DFT results

a learned potential, at 300 K with vibrations, on a structure that the potential relaxed and DFT didn't gives Y$_2$Ca$_2$Sb$_3$ (space group I2$_1$3) a volume at 300 K from a machine-learned potential including vibrational effects of 28.64 Å³ per atom.

GGA-PBEsol predicts that Al$_4$Ca$_4$Si$_4$H$_3$ (space group P3m1) has a density ρ of 2.42 g/cm3 and a Fermi-level density of states of 0.28 per eV per atom.

r2SCAN with spin-orbit coupling gives rosiaite (lead metaantimonate) a valence-band-edge spin splitting calculated with r²SCAN of 0.000 meV, a Rashba spin-orbit coupling strength at the top of the valence band in r2SCAN of 0.00 eV Å, a spin splitting at the bottom of the conduction band with the r2SCAN meta-GGA of 0.000 meV, a r2SCAN Rashba coefficient α$_R$ at the CBM of 0.00 eV Å and a valley splitting energy at the top of the valence band with the r2SCAN meta-GGA of 0.000 meV.

DD-r2SCANH with spin-orbit coupling gives ScCuAsI (space group P-3m1) a theoretical energy gap of 1.35 eV.

r2SCAN+D4 predicts that AlSbI$_5$ (space group C2/m) has a mean atomic volume of 43.0 Å³ per atom.

In experiments on CsGeBr3 (R3m), the highest zone-centre phonon is 160 cm⁻¹ (powder, unpolarised Raman). r2SCAN+rVV10 gives rhombohedral CsGeBr3 (space group R3m) (remark: without LO-TO splitting) a highest-frequency Γ mode without LO–TO splitting of 156 cm⁻¹.

r2SCAN, averaged at 300 K predicts that Cs3Ag2Ge2Cl9 (space group Cm) has a mean hole effective mass m$_h$* of 0.39 m_e.

r2SCAN+rVV10 gives RhCsGe (space group P4/nmm) a net spin moment of 0.00 Bohr magnetons per atom.

GGA-PBEsol gives PbZr$_3$ (space group Cmcm) a ΔE$_f$ of -0.22 eV per atom.

r2SCAN+rVV10 predicts that KIBr$_2$Cl$_2$ (space group I4cm) has a ΔE$_f$ of -0.89 eV per atom.

Boltzmann equation in r2SCAN gives ReLa$_2$O$_5$ (space group I4/m) a proportion of κ$_L$ due to wave-like phonon tunnelling at 300 K (Boltzmann equation, r2SCAN) of 7 % and a directionally averaged lattice thermal conductivity κ$_L$ at 300 K from the r2SCAN phonon BTE of 6.11 W/(m·K).

r²SCAN gives LiGaTe$_2$O$_6$ (space group P2$_1$/c) a mean atomic volume of 12.0 Å³ per atom.

HSE gives Cs2Te2Zn (space group Ibam) a theoretical energy gap of 3.03 eV.

r²SCAN gives YRhH3 (space group Pm-3m) a net spin moment of 0.00 Bohr magnetons per atom.

r²SCAN predicts that GaIr$_3$YSi (space group C2/m) has a net spin moment of 0.00 Bohr magnetons per atom.

r²SCAN gives Sr2LuSbO6 (space group R-3) a theoretical E$_g$ (direct) of 4.64 eV.

G0W0@r2SCAN gives LaBaON (space group Cc) a G0W0-corrected r2SCAN minimum direct band gap of 2.29 eV and a difference between the direct and fundamental band gaps (G0W0 from r2SCAN) of 0.06 eV.

HSE gives Li$_3$V$_2$P$_3$O$_{12}$ (space group R-3) an electronic band gap at the HSE06 level of 3.02 eV.

r²SCAN gives InIr$_4$Sb$_{12}$ (space group Im-3) a mean atomic volume of 24.3 Å³ per atom.

r²SCAN gives CsSbAsF$_7$ (space group P1) a ΔE$_f$ of -2.56 eV per atom.

r²SCAN gives BeTiO$_3$ (beryllium titanate) (space group R3c) an electronic dielectric permittivity ε$_{el}$ (r2SCAN meta-GGA) of 5.51.

r2SCAN+rVV10 gives AlNaTe$_2$ (space group R-3m) a density ρ of 4.74 g/cm3 and a cohesive energy (E$_{coh}$) of 3.21 eV per atom.

r²SCAN predicts that ThZnTeO$_6$ (space group P312) has a mean atomic volume of 13.2 Å³ per atom.

r²SCAN predicts that NaInC$_2$O$_6$ (space group R-3) has an electronic dielectric permittivity ε$_{el}$ (r2SCAN meta-GGA) of 2.72.